| formula | space group | system | method | remark | result | measured |
|---|---|---|---|---|---|---|
| Ge2HgS2Te | P-3m1 | at 4.5 GPa | r2SCAN meta-GGA | - | density of states within about 0.2 eV of the Fermi level 0.177 states/eV per atom | - |
| anatase-type ZrO$_{2}$ | - | - | GW (G₀W₀@PBEsol) | - | theoretical smallest direct gap 5.980 eV | ZrO2 (monoclinic, P21/c): smallest direct gap = 5.3 eV (electron energy loss spectroscopy) |
| O5 P1 V1 | P4/nmm | - | DFT-LDA | doubtful: it relaxed to a cell whose proportions differ from the given one's by over 8% | theoretical smallest direct gap 1.687 eV | - |
| N2 O1 Zr2 | I4/mmm | biaxially strained by +3% in the (100) plane, cell otherwise fixed | HSE06 hybrid DFT | - | theoretical smallest direct gap 2.986 eV | - |
| C1 Si4 | I4$_{1}$/amd | - | HSE06 hybrid DFT | - | density of states within about 0.2 eV of the Fermi level 0.040 states/eV per atom | - |
| Cu1 Ge1 Sb1 Se1 | R3m | cell parameters taken from CuGeAsSe | r2SCAN meta-GGA | - | density of states within about 0.2 eV of the Fermi level 0.079 states/eV per atom | - |
| C$_{4}$H$_{3}$Cl$_{2}$NS | P2$_{1}$/c | under 3 GPa | rVV10 | without LO-TO splitting | highest zone-center phonon frequency 3187 cm-1 | - |
| Hg1 S2 V1 | Pmc2$_{1}$ | alternating spin-up and spin-down (100) planes | DFT-LDA | - | net magnetic moment 0.0 μB/atom | - |
| F5 Fr1 Mn1 Rb1 | Pmmm | - | r2SCAN meta-GGA | - | shear modulus (Hill average) 12.92 GPa; Young's modulus (Hill average) 32.89 GPa; largest spin moment on one atom 3.411 μB; Poisson's ratio (Hill average) 0.272; longitudinal speed of sound in a polycrystal 3.003 km/s; transverse speed of sound in a polycrystal 1.680 km/s | - |
| Cu7 Hg3 | C2/m | +1.5% strain applied along the [001] axis | r2SCAN meta-GGA | doubtful | energy relative to the unstrained cell 0.807 meV/atom | - |
| Au1 O2 Y1 | P6$_{3}$/mmc | biaxially strained by +1% in the (0001) plane, cell otherwise fixed | DFT (PBEsol) | - | lowest optical phonon at the zone centre (negative if imaginary) 28.09 cm⁻¹; mean electronic relative permittivity 5.597; long-wavelength refractive index (mean over directions) 2.366; birefringence (extraordinary less ordinary index) -0.116 | - |
| Ag1 Ga3 Y2 Zn4 | P$\bar{4}$m2 | - | OFR2 | - | density of states within about 0.2 eV of the Fermi level 0.332 states/eV per atom | - |